At the DFT-HSE06 level, Hf2PdPt5 (I4/mmm) shows a volume of 16.0 Å³/atom. At the DFT-r2SCAN level, CdSn<sub>2</sub>Se<sub>2</sub>Te (P3m1, No. 156) shows a volume of 27.6 Å³/atom. At the MS-PBEl level, Ca3AuN (Pm-3m) (+2.4% uniaxial strain along [001]) shows a volume of 23.5 Å³/atom. Measurements on unstrained Ca3AuN (Pm-3m) find a volume of 22.42 Å³/atom (diffraction). At the DFT-PBEsol level, ordered Ba<sub>0.5</sub>Sr<sub>1.5</sub>MgP<sub>2</sub> (Cm, No. 8) shows a volume of 27.0 Å³/atom. At the BEEF-vdW level, ZrCoGe (P4/nmm) shows a volume of 15.9 Å³/atom. According to DFT-PBEsol, TiWGeSi<sub>3</sub> (C2, No. 5) has a volume of 13.9 Å³/atom. According to DFT (LDA), zinc-blende cadmium sulphide (F-43m, No. 216) has a volume of 24.4 Å³/atom. As measured, it has a volume of 24.81 Å³/atom (diffraction). According to MS1, AuIn2 (Fm-3m) (-0.8% uniaxial strain along [111]) has a volume of 23.3 Å³/atom. Experiment gives unstrained AuIn2 (Fm-3m) a volume of 22.91 Å³/atom (diffraction).